Compound; Symmetry; Case; Functional; Remark; Result; experiment
chalcopyrite InAgTe2; -; -; DFT (r2SCAN); -; volume 34.1 Å³ per atom; volume 33.02 Å³/atom (diffraction)
monoclinic PbGe3Se2Te2; Cm; -; PET-OMat-S (machine-learned potential); -; lowest q = 0 optical phonon frequency ν_opt (minus sign if imaginary) 44.05 cm-1; -
orthorhombic MgCdSTe; Pmm2; -0.75% biaxial strain in the (100) plane; DFT (r2SCAN); -; theoretical bandgap energy 1.50 eV; -
trigonal AlGa5N2P4; P3m1; -; SG4; -; lowest q = 0 optical phonon frequency ν_opt (minus sign if imaginary) 47.40 cm-1; -
trigonal Nb5HfC3N3; P3m1; -; DFT-PBEsol; -; "D(E) averaged from about 0.4 eV below to about 0.4 eV above E_F 0.334 states/eV per atom; Hill shear modulus 180.8 GPa; Hill Young's modulus E_H 453.9 GPa; elastic modulus C11 569.8 GPa; elastic modulus C12 179.1 GPa; elastic modulus C13 170.1 GPa"; -
Pb5S3Se2; Immm; -; DFT-PBEsol; -; "Hill shear modulus 31.65 GPa; Hill Young's modulus E_H 80.18 GPa; Poisson's ratio (Voigt–Reuss–Hill average) 0.267; longitudinal sound velocity v_l (polycrystalline) 3.526 km/s; transverse acoustic velocity v_T in polycrystalline form 1.989 km/s"; -
Ba2AlO3Cl; P4/nmm; -; DFT (r2SCAN); -; "lowest q = 0 optical phonon frequency ν_opt (minus sign if imaginary) 41.60 cm-1; mean clamped-ion dielectric constant 3.599; long-wavelength refractive index n_∞ averaged over polarisation directions 1.897; optical anisotropy Δn (n_e − n_o) -0.016"; -
monoclinic Cd3ZnS2Se2; Cm; -; DFT-PBEsol; -; "maximum zone-centre vibrational frequency of the computational cell 283.1 cm-1; ΔH_mix relative to Cd2SSe (Cm) and Zn2SSe (Cm) 14.02 meV atom⁻¹"; -
monoclinic YAcNa2S4; P2/m; at 1.5 GPa; hybrid DFT (HSE06); -; "longest Y bond length in the first coordination shell 2.787 Å; relative volume change -3.420 %"; -
tetragonal SnGdN; P4/nmm; at 1 GPa; DFT (r2SCAN); -; "D(E) averaged from about 0.2 eV below to about 0.2 eV above E_F 0.458 states/eV per atom; spin polarisation of the electronic states near the Fermi level 27.24 %; largest local magnetic moment (spin contribution) 6.872 μB"; -
orthorhombic SnPbS2; Pmc21; -; vdW-DF2; -; volume 29.8 Å³ per atom; -
tetragonal InFe2MoN; P4/mmm; -; DFT-PBEsol; -; "elastic modulus C13 109.5 GPa; elastic modulus C33 504.3 GPa; elastic modulus C44 93.99 GPa; largest local magnetic moment (spin contribution) 1.866 μB; Poisson's ratio (Voigt–Reuss–Hill average) 0.279; longitudinal sound velocity v_l (polycrystalline) 6.429 km/s"; -
trigonal InLaCN2O2; P3m1; -; SevenNet-l3i5 (machine-learned potential); -; lowest q = 0 optical phonon frequency ν_opt (minus sign if imaginary) 80.45 cm-1; -
Hf2CSn MAX phase; -; +4.5% shear strain between [1-100] and [0001]; optB88-vdW; -; theoretical bandgap energy 0.00 eV; -
tetragonal CoRuZrP2; I-4m2; -; DFT-PBEsol; -; volume 13.4 Å³ per atom; -
orthorhombic Ge3S2Se; Cmcm; -; DFT-PBEsol; -; lowest q = 0 optical phonon frequency ν_opt (minus sign if imaginary) -97.23 cm-1; -
triclinic Al2HgSeTe3; P1; -; B1WC; -; theoretical bandgap energy 1.97 eV; -
orthorhombic SiGe; Fmmm; at 2 GPa; hybrid DFT (HSE06); -; theoretical lowest direct bandgap 0.715 eV; -
orthorhombic ZnCdCa2Se4; Amm2; -; WC; -; hole effective mass m_h* harmonically averaged over directions 1.616 m_e; -
cubic AlNiRuHf; F-43m; -; PET-OMat-S (machine-learned potential); -; lowest q = 0 optical phonon frequency ν_opt (minus sign if imaginary) 172.8 cm-1; -
gamma-Rh2SrAs2; -; +3.6% uniaxial strain along [001], other dimensions held; DFT-PBEsol; -; "D(E) averaged from about 0.2 eV below to about 0.2 eV above E_F 0.599 states/eV per atom; total energy per atom referenced to zero strain 6.567 meV atom⁻¹; axial stress under uniaxial loading (tensile positive) 2.949 GPa"; -
LaZnPN; R3m; -; BLYP; -; "D(E) averaged from about 0.2 eV below to about 0.2 eV above E_F 1.075 states/eV per atom; mean magnitude of the group velocity on the Fermi surface 2.038 10⁵ m/s"; -
rhombohedral MgSe2; R-3m; +2.4% biaxial strain in the (0001) plane; DFT (r2SCAN); without LO-TO splitting; top zone-centre optical mode 282 cm-1; -
V4SiC2S; P-6m2; -; DFT (r2SCAN); -; enthalpy of formation -0.73 eV/atom; -